PBEsol predicts that an isolated sheet of molybdenum(IV) selenide (MoSe2) (isotropic in-plane strain of +3%) has a theoretical direct gap E_g,dir of 1.281 eV. PBE predicts that PbCd6S7 (R3m) (remark: doubtful) has a directional harmonic mean hole mass ⟨1/m_h*⟩⁻¹ of 1.896 m₀. PBEsol predicts that PbTa4C4Sn (P3m1) has a D(E) averaged from about 0.2 eV below to about 0.2 eV above E_F of 0.235 states/eV per atom. PBEsol predicts that an isolated sheet of InSb3S6 has a formation enthalpy of -0.33 eV/atom. MACE-MPA-0 (machine-learned potential) predicts that MoW2S9 (Cmmm) (at a pressure of 4 GPa) has a V/N of 24.8 Å³ per atom. rev-vdW-DF2 gives WMoSe3Te (P3m1) (-4.5% axial strain along [1-100] at fixed cross-section) a strain energy of 26.27 meV/atom and a uniaxial tensile stress (negative in compression) of -8.960 GPa. PBEsol gives In2Ga2AsSb3 (Cm) (+1.5% (001) biaxial strain, out-of-plane dimension fixed) an average distance from each atom to its closest neighbor of 2.622 Å, a d_min(Ga–first shell) of 2.491 Å and a distance from Ga to its farthest first-shell neighbor of 2.703 Å. r2SCAN predicts that Pd6Ge2Si (P-6) (-1.2% equibiaxial strain in (0001)) has a lattice strain perpendicular to the (0001) planes of 1.933 %. r2SCAN gives LaFeTlO4 (Cmme) a largest on-site spin moment of 3.810 μ_B. PBE gives MgCo7O8 (P3m1) (uniaxial [0001] strain of -0.75%) (remark: not the ground state) a theoretical band gap E_g of 0.00 eV. PBE gives GeSiO4 (C2) (in the SnSiO4 lattice) an average distance from each atom to its closest neighbor of 1.689 Å and a Ge-site bond length averaged over the 4 nearest neighbours of 1.770 Å. PBE+D3 predicts that Mg2GePBr3 (P4/mmm) (in the Mg2SnPBr3 lattice) (remark: doubtful) has a D(E) averaged from about 0.2 eV below to about 0.2 eV above E_F of 0.110 states/eV per atom. PBE gives Cs2CuInBr6 (I4/mmm) (+0.75% equibiaxial strain in (110)) a lattice strain perpendicular to the (110) planes of -0.511 %. PET-OMat-S (machine-learned potential) predicts that Co4GeSi3 (Pm) has a V/N of 12.1 Å³ per atom. Experiment gives CuBiSCl2 (orthorhombic Cmcm) a = 3.978, b = 12.763, c = 8.604 Å (precession-assisted 3D electron diffraction, on the paper's own axes). PBE predicts that CuBiSCl2 (Cmcm) (uniaxial [010] strain of -1%) has a lattice constant a of 4.096 Å, a lattice parameter b of 13.00 Å, a c-axis length of 8.472 Å, a mass per unit volume of 5.527 g/cc, an average distance from each atom to its closest neighbor of 2.557 Å and a d_min(Bi–first shell) of 2.728 Å. r2SCAN predicts that NbAg (Pmma) has a mass per unit volume of 9.603 g/cc, an average distance from each atom to its closest neighbor of 2.754 Å, a lattice constant a of 4.751 Å, a lattice parameter b of 2.754 Å, a c-axis length of 5.306 Å and an Ag-site bond length averaged over the 12 nearest neighbours of 2.914 Å. PBE+D3 gives InGaAl2N4 (I-4) (at a pressure of 2.5 GPa) a V/N of 11.8 Å³ per atom. PET-OMAD-S (machine-learned potential) gives BaNaSi4 (P2/m) a B_0 of 49 GPa. As measured, LiF (Fm-3m) has an electronic permittivity of 1.96. PBEsol predicts that wurtzite lithium fluoride (P63mc) has a frequency of the lowest Γ-point optical mode (negative values denote imaginary frequencies) of 145.3 1/cm and a ⟨ε_∞⟩ of 1.905. HSE06 predicts that GeSi2O6 (C2) has a theoretical direct gap E_g,dir of 6.925 eV. PET-OMat-S (machine-learned potential) predicts that ZrHf3Si4 (Pmm2) (remark: doubtful: it relaxed to a cell whose proportions differ from the given one's by over 8%; without LO-TO splitting) has an ω_max(Γ) of 346 1/cm. PBEsol gives 4H-germanium (+4.5% (0001) biaxial strain, out-of-plane dimension fixed) a strain energy of 39.77 meV/atom and an average of the two in-plane principal stresses (tension taken as positive) of 6.053 GPa. When unstrained SrTiO3 (Pm-3m) is measured, the smallest direct gap is 3.74 eV (photoelectrolysis quantum efficiency). HSE06 predicts that cubic strontium titanium trioxide (+1.5% (001) biaxial strain, out-of-plane dimension fixed) has a theoretical direct gap E_g,dir of 3.627 eV. HSE06@PBE predicts that PbYGaO4 (I4mm) has a theoretical band gap E_g of 2.44 eV.